Computed values

We ran DFT (r2SCAN) on trigonal Ir5Pd (space group No. 164) and found that its cell volume per atom is 14.4 Å3/atom. When rhombohedral NiS6Ti3 (space group No. 148) ([1-100] axis strained uniaxially by +3%) is calculated with DFT (r2SCAN), the lattice parameter a is 6.007 angstrom, the c-axis lattice parameter is 16.82 angstrom, the calculated density is 3.808 g/cm³, the mean nearest-neighbor separation is 2.388 angstrom, the shortest center-to-vertex distance in the Ni coordination polyhedron is 2.346 angstrom and the distance from Ni to its farthest first-shell neighbor is 2.410 angstrom. When unstrained NiS6Ti3 (R-3) is measured, a = 5.88, c = 16.98 Å (diffraction). We ran HSE06+D3 on 2H-stannic sulfide (space group No. 164) (sheared by +1.2% between the [1-100] and [11-20] axes) and found that its computed bandgap is 2.40 eV. In experiments on unstrained SnS2 (hexagonal, P-3m1), the band gap is 2.3 eV. When tetragonal NTiW (space group No. 129) is calculated with DFT (PBEsol) (remark: without LO-TO splitting), the highest phonon wavenumber at q = 0 (without LO–TO splitting) is 656 cm^-1.